DFT results

crystal & space group & system & theory & remark & atomic volume [Å3/atom] & experimental value \\
\hline
trigonal LaAlO$_{3}$ & P3m1 & - & PBE & - & 13.6 & LaAlO3 (Pm-3m): volume = 11.11 Å³/atom (diffraction) \\
monoclinic ordered Mg$_{0.125}$Zn$_{0.875}$Te & Pm & - & SevenNet-l3i5 (machine-learned potential) & - & 30.3 & - \\
orthorhombic GaIn$_{2}$N$_{3}$ & Cmcm & - & rev-vdW-DF2 & - & 13.8 & - \\
hexagonal GeO$_{2}$ & - & - & LDA & - & 12.4 & volume = 13.53 Å³/atom (diffraction) \\
tetragonal ordered CdTe$_{0.5}$S$_{0.5}$ & P4/mmm & - & PBE & - & 24.8 & - \\
orthorhombic ordered CsSnBr$_{1.5}$I$_{1.5}$ & Pmmm & +1.5% biaxial strain parallel to (001) & MACE-MPA-0+D3(BJ) (machine-learned potential) & - & 44.4 & - \\
AgAl3 & C2/m & +0.8% biaxial strain in the (001) plane & EAM (force field) & - & 16.8 & - \\
rhombohedral Fe$_{2}$Pt$_{3}$ & R-3m & -1.5% biaxial strain parallel to (0001) & EAM (force field) & - & 13.4 & - \\
monoclinic Hf$_{2}$TiSnS$_{8}$ & Cm & +1.5% biaxial strain parallel to (100) & PBE+D3(BJ) & - & 21.6 & - \\
rutile TiO$_{2}$ & - & [001] axis strained uniaxially by +3% & GFN1-xTB (tight binding) & - & 9.4 & unstrained TiO2 (P42/mnm): volume = 10.40 Å³/atom (diffraction) \\
NaCl-type BaS & - & - & r²SCAN & - & 33.1 & volume = 32.58 Å³/atom (diffraction) \\
IrCu3Al8 & C222 & +3% biaxial strain in the (001) plane & PBE & - & 15.7 & - \\
monoclinic ordered Pb$_{3}$Cd$_{0.5}$Zn$_{0.5}$Se$_{4}$ & P2/m & -1.5% biaxial strain parallel to (001) & GFN1-xTB (tight binding) & - & 25.1 & - \\
HfSSe & P3m1 & +1.5% uniaxial strain along [1-100] & rev-vdW-DF2 & - & 23.4 & - \\
LiLaV2O7 & I-4m2 & +2% uniaxial strain along [110] & PET-OMat-S (machine-learned potential) & - & 12.3 & - \\
trigonal ordered InP$_{0.25}$As$_{0.5}$Sb$_{0.25}$ & P3m1 & - & PBEsol & - & 29.0 & - \\
tetragonal ZrTi$_{2}$N$_{2}$O & I4mm & - & r²SCAN & - & 10.6 & - \\
trigonal InAl$_{2}$Sb$_{3}$ & P3m1 & - & PET-OMat-S (machine-learned potential) & - & 32.2 & - \\
orthorhombic ZrMoGeSi$_{3}$ & Amm2 & [100] axis strained uniaxially by -1.5% & PET-OMAD-S (machine-learned potential) & - & 14.9 & - \\
Ti2IrNiSi2 & Pmn21 & +3% biaxial strain in the (100) plane & CHGNet 0.3.0 (machine-learned potential) & - & 14.2 & - \\
monoclinic NbSn$_{2}$Te$_{6}$ & C2/m & - & PBEsol & - & 29.3 & - \\
tetragonal Cu$_{2}$NI & I-4m2 & P = 6 GPa & PET-OMAD-S (machine-learned potential) & - & 18.1 & - \\
cubic perovskite CsMgF$_{3}$ & - & +1.6% biaxial strain parallel to (001) & PBE & - & 15.9 & - \\
tetragonal CuBiOTe & P4/nmm & +0.5% biaxial strain parallel to (001) & r²SCAN & - & 19.7 & - \\
tetragonal ordered Mg$_{0.5}$Cd$_{0.5}$Te & I-42d & - & optB88-vdW & - & 34.9 & - \\
antifluorite Mg2Sn & Fm-3m & - & PBE+D3(BJ) & - & 25.2 & volume = 25.73 Å³/atom (diffraction) \\
tetragonal ordered Ba$_{0.5}$Sr$_{0.5}$TiO$_{3}$ & P4mm & - & PBEsol & - & 12.2 & - \\
trigonal Cd$_{4}$Hg$_{2}$SSe$_{5}$ & P3m1 & [0001] axis strained uniaxially by +0.5% & LDA & - & 26.8 & - \\
tetragonal MgPbO$_{2}$ & P4/nmm & [001] axis strained uniaxially by +0.8% & LDA & - & 17.4 & - \\
rhombohedral TiCrCN & R3m & - & SevenNet-l3i5 (machine-learned potential) & not the ground state & 9.4 & - \\
monoclinic NbBr$_{4}$ & C2/m & +3% biaxial strain parallel to (100) & r2SCAN+D3(BJ) & - & 29.7 & unstrained NbBr4 (C2/m): volume = 28.93 Å³/atom (298 K, diffraction) \\
rhombohedral ordered InTe$_{0.5}$S$_{0.5}$ & R-3m & - & LDA & - & 25.1 & - \\